Computed values

Calculations on Rh9V2Hf in P-3m1 (+0.8% (0001) biaxial strain) with PBEsol yield an average volume per atom of 13.9 Å3/atom. Calculations on TiAl3-type Pd3Ta (+3% (001) biaxial strain) with EAM (force field) yield an E_strain of 9.157 meV atom⁻¹ and a half-trace of the in-plane stress tensor (compression negative) of 2.039 GPa. Calculations on GaIn2N3 in P-3m1 (under an applied pressure of 20 GPa) with PET-MAD-S 1.6 (machine-learned potential) yield an average κL at room temperature of 15.38 W/(m K), an in-plane (⊥ c) lattice thermal conductivity at room temperature of 14.14 W/(m K), a c-axis phonon thermal conductivity κph at room temperature of 17.84 W/(m K) and a mean phonon thermal conductivity κph at room temperature, excluding phonon-isotope scattering of 15.44 W/(m K). Calculations on Ag2ScYGe2 in P3m1 with HSE06 yield an average volume per atom of 20.0 Å3/atom. With MACE-MPA-0 (machine-learned potential), we obtain for MoYO4 in C2/c a Voigt–Reuss–Hill shear modulus of 56.55 GPa, a VRH Young's modulus of 150.0 GPa, a highest zone-center phonon frequency of the computed cell of 718.5 cm-1, a Poisson's ratio (Voigt–Reuss–Hill average) of 0.326, an aggregate compressional wave velocity VP of 6.361 km s⁻¹ and a polycrystalline transverse sound velocity of 3.230 km s⁻¹. With DSH, we obtain for AlInN2 in P3m1 (uniaxially strained by +1.5% along [0001]) a calculated E_gap of 1.71 eV. Measurements on Al0.5In0.5N (alloy, wurtzite, P63mc) find an optical gap of 2.56 eV (film, sputtered on sapphire, degenerate n-type 10^20-10^21 cm-3, Burstein-Moss shifted). Calculations on N in C2221 with LDA (remark: doubtful: the cell isn't fully relaxed; without LO-TO splitting) yield a top zone-centre optical mode of 2326 cm-1. In the lab, N2 (Pa-3) shows a highest zone-centre phonon of 2328 cm⁻¹ (Raman). With HSE06, we obtain for Sn2Cd2P3Sb in C2 a calculated E_gap of 0.78 eV. Calculations on CaSiF6 in Fm-3m with r2SCAN-L yield an average electron effective mass of 0.64 m_e. With rev-vdW-DF2, we obtain for HfPt6Ga in P4/mmm a density of states within about 0.2 eV of the Fermi energy of 0.538 states/eV per atom. With HSE06, we obtain for MgPo in F-43m (remark: without LO-TO splitting) a top zone-centre optical mode of 220 cm-1. Calculations on MoO3 in Cc with HSE06 (remark: doubtful) yield a calculated E_gap of 3.60 eV. As measured, MoO3 (orthorhombic alpha-MoO3, Pnma) has a band gap of 3.2 eV. Calculations on Cd3Zn2S4Se in R3m with r2SCAN yield an average volume per atom of 23.6 Å3/atom. With WC, we obtain for Hf2ZrC3 in I4/mmm (remark: doubtful: it includes the strain energy of another functional's geometry) a formation energy of -0.99 eV atom⁻¹. With MEAM (force field), we obtain for L12 Ni3Cr in Pm-3m (uniaxially strained by +1% along [001]) an average volume per atom of 11.1 Å3/atom. Calculations on CdZnSnO4 in Imma with r2SCAN yield an a of 6.171 Å, a lattice parameter b of 6.388 Å, a c lattice constant of 9.066 Å, a crystallographic density Dx of 6.700 g/cm^3 and a mean nearest-neighbour distance of 2.055 Å.